- Sc3LaAs4Se4 (Pm), under biaxial strain of +1.5% in the (010) plane: r²SCAN E(ε) − E(0) 3.617 meV/atom, mean in-plane stress σ_∥ (positive = tensile) 1.801 GPa
- Y3O2 (R-3m), on the lattice of Y3N2: r²SCAN+rVV10 calculated band gap 0.00 eV
- HfFeMnGe2 (I-4m2): LDA C13 145.4 GPa, C33 264.4 GPa, C44 65.80 GPa, maximum local spin moment 2.014 μ_B, E_MCA (positive: easy axis, negative: easy plane) -0.009 meV/atom, MAE density (easy axis if positive) -0.104 MJ/m³
- Co5W4Nb (P4/mmm): HSE calculated band gap 0.00 eV
- CaSrBa2S4 (P2/m): r²SCAN volume per atom 29.1 Å³ per atom
- W2TiHfSi4 (Pmmm): r²SCAN+SOC volume per atom 15.0 Å³ per atom
- Co2Ba3O6 (I4/mmm): LDA magnetic moment 0.52 μB per atom
- La2PbI2 (R-3m), +1% biaxial strain in the (001) plane: vdW-DF3-opt1 hole effective mass (harmonic mean over directions) 0.597 mₑ, E(ε) − E(0) 1.247 meV/atom, mean in-plane stress σ_∥ (positive = tensile) 0.521 GPa
- Co5USi3 (P4/mmm), under biaxial strain of +1.5% in the (001) plane: GGA-PBEsol volume per atom 12.6 Å³ per atom
- AlNi2Mg (P63/mmc): mBEEF volume per atom 13.7 Å³ per atom
- Ta2NaAgO6 (Amm2): r²SCAN+rVV10 (remark: doubtful) hole effective mass (harmonic mean over directions) 1.666 mₑ
- Al5AuMoNb (Pmm2): GGA-PBEsol compression modulus 149 GPa
- TlSc2RbSe4 (P-6m2), lattice fixed to that of RbY2TlSe4: WC hole effective mass (harmonic mean over directions) 0.589 mₑ
- La8AsP3Sb4 (I4/mmm): HSE compression modulus 64 GPa
- AlAg3S4 (I-42m): BLYP electronic DOS in a window of about ±0.2 eV centered on the Fermi energy 0.756 states/eV per atom
- Sn2Mn2La (I4/mmm): MACE-MPA-0 (machine-learned potential) (remark: not the ground state) volume per atom 23.1 Å³ per atom
- Ga2HgSSe3 (P1): GGA-PBEsol volume per atom 24.8 Å³ per atom
- C34H22S4 (C2/m), at p = 1 GPa: r²SCAN+D3(BJ) effective mass of electrons 1.66 mₑ
- AuHgNi10 (C2/m), +4.5% shear, axes [010] and [100]: GGA-PBEsol electronic DOS in a window of about ±0.4 eV centered on the Fermi energy 1.509 states/eV per atom, spin polarization near the Fermi level -55.19 %, maximum local spin moment 0.563 μ_B, E(ε) − E(0) 7.788 meV/atom, stress in shear 4.920 GPa
- Pt3V (Pm-3m): WC magnetic moment 0.31 μB per atom; vs measured: saturation moment per atom 0.025 μB (4.2 K, high-field magnetization to 150 kOe)
- BiSb3As4Te4 (Cm): r²SCAN+D3(BJ) volume per atom 30.5 Å³ per atom
- In2Cu2Au7 (Immm): r²SCAN calculated band gap 0.00 eV
- CuZn3Co4V4 (I4mm): r²SCAN volume per atom 12.0 Å³ per atom
- Li3NbO4 (lithium orthoniobate) (I-42m): HSE effective mass of electrons 2.23 mₑ
- Nb6Mn7 (R-3m): OFR2 electronic DOS in a window of about ±0.4 eV centered on the Fermi energy 1.299 states/eV per atom
- HfZrO4 (HZO) (Cmmm), +2.25% shear, axes [100] and [001]: GGA-PBEsol hole effective mass (harmonic mean over directions) 1.952 mₑ, E(ε) − E(0) 2.052 meV/atom, stress in shear 2.324 GPa
- C12H12N2Te2 (P-1), +3% uniaxial strain along [001]: r²SCAN+rVV10 effective mass of electrons 1.07 mₑ
- SnRu4Nb3 (R-3m): PET-MAD-S 1.6 (machine-learned potential) (remark: doubtful: the cell is unstable against strain in DFT) compression modulus 183 GPa
- WYF6 (Fm-3m), under biaxial strain of +1% in the (001) plane: GGA-PBEsol electronic DOS in a window of about ±0.2 eV centered on the Fermi energy 1.610 states/eV per atom, E(ε) − E(0) 2.484 meV/atom, mean in-plane stress σ_∥ (positive = tensile) 2.453 GPa
- Hf5Al2N3 (R-3m): PET-OMat-S (machine-learned potential) volume per atom 15.0 Å³ per atom
- SnSiO4 (P312): r²SCAN calculated minimum direct band gap 2.664 eV
- RuHfGe (P-6m2), lattice fixed to that of NbRuGe: GGA-PBEsol compression modulus 251 GPa